DFT results

- tantalum monoboride (Pnma): optB88-vdW mean atomic volume 11.3 A^3/atom; vs experiment: TaB (Cmcm): volume 11.21 Å³/atom (diffraction)
- post-perovskite zinc metagermanate: PBEsol mean atomic volume 9.4 A^3/atom